Computed values

DFT-PBE predicts that Li2Si2O5 (Ccc2) has a volume of 11.7 Å³ per atom. When it is measured, the volume is 11.23 Å³/atom (293 K, diffraction). DFT-PBEsol predicts that rhombohedral In2O3 (+3% axial strain in the [0001] direction) has a volume of 12.9 Å³ per atom. As measured, unstrained In2O3 (R-3c) has a volume of 12.61 Å³/atom (diffraction). PBE+D3 predicts that As2SeTe2 (R-3m) (remark: doubtful: the gap is so narrow that the bands may be inverted) has a harmonic mean of the directional hole effective masses of 0.093 m_e. DFT-PBE gives Mn4P (Pm-3m) (remark: not the ground state; without LO-TO splitting) a highest-frequency Γ mode without LO–TO splitting of 549 cm-1. MACE-MPA-0 (machine-learned potential) predicts that MnCoSn2O6 (R3) (-3.6% equibiaxial strain in (0001)) has a volume of 11.8 Å³ per atom. DFT-PBE gives La3ScO6 (P3m1) (remark: doubtful: it includes the strain energy of another functional's geometry) a ΔEf of -3.26 eV/atom. DFT-r2SCAN gives Hf3Al3C5 (P63/mmc) (+1% equibiaxial strain in (10-10)) a lattice constant c of 27.62 Å, a calculated density of 8.505 g/cc, a mean nearest-neighbor separation of 2.128 Å, a distance from carbon to the closest atom in its first coordination shell of 1.917 Å, a longest C–neighbour distance in the first coordination sphere of 2.363 Å and a strain perpendicular to the (10-10) plane of -0.460 %. DFT (LDA) predicts that ordered Ge0.2Si0.8C (I-4) (-3% axial strain in the [110] direction) has a harmonic mean of the directional hole effective masses of 0.508 m_e, an E_strained − E_unstrained of 12.08 meV per atom and a stress along the uniaxial loading direction (positive for tension) of -12.37 GPa.